Calculated properties

r2SCAN predicts that neodymium dititanate (Nd2Ti2O7) [Fd-3m, No. 227] has a volume per atom of 12.5 A^3/atom. Experiment gives Nd2Ti2O7 (P21) a volume of 12.26 Å³/atom (293 K, diffraction). r²SCAN+rVV10 predicts that Tl3InBrCl3 [R3m, No. 160] has a volume per atom of 28.1 A^3/atom. r2SCAN gives MgNb2B4 [Immm, No. 71] a volume per atom of 10.5 A^3/atom. r2SCAN predicts that TlNb3S6 [P-62m, No. 189] has a volume per atom of 23.9 A^3/atom. r2SCAN gives vulcanite copper monotelluride a volume per atom of 24.1 A^3/atom. Experimentally, it has a volume of 22.45 Å³/atom (diffraction). r²SCAN+rVV10 predicts that BiSbO3 [P21/c, No. 14] has a volume per atom of 16.1 A^3/atom. r2SCAN gives rock-salt cesium fluoride a volume per atom of 27.1 A^3/atom. In experiments on it, the volume is 27.11 Å³/atom (diffraction). r2SCAN gives PKU-5 (Al4B6O15) a volume per atom of 9.8 A^3/atom.